DFT results

At the DFT-LDA level, SiS2 in Pnnm shows a calculated Eg (direct) of 0.805 eV.
At the PET-OMAD-S (machine-learned potential) level, MgBeGe2P4 in I-4, tetragonal shows a K0 of 77 GPa.
According to DFT-LDA, GaBr2I in C2/m, monoclinic has a K0 of 11 GPa.
Measurements on PdLi (Pm-3m) find a volume of 13.31 Å³/atom (diffraction). According to HSE, CsCl-type PdLi has a cell volume per atom of 13.2 Å³ per atom.
At the HSE level, Na2PdPtP2S8 in Fmmm, orthorhombic shows a direction-averaged hole mass mh (harmonic mean) of 1.493 mₑ, a VRH shear modulus G of 11.55 GPa, an E_Hill of 29.30 GPa, a frequency of the highest optical mode at Γ in the computed cell of 606.2 1/cm, an enthalpy of mixing ΔH_mix from the I4/mcm end members NaPdPS4 and NaPtPS4 of -0.201 meV per atom and a νH of 0.268.
At the HSE level, SrZnAgSn2 in I-4m2, tetragonal (at the lattice parameters of SrMgAgSn2) shows a calculated bandgap energy of 0.00 eV.
At the r2SCAN+rVV10 level, ZrNbSe4 in P2/m, monoclinic shows a lowest zone-centre optic mode frequency (negative when imaginary) of 88.39 1/cm.
At the mBEEF level, Al5N2As3 in Imm2 shows a density of electronic states g(E) within roughly 0.2 eV on either side of the Fermi level of 0.032 states/eV per atom.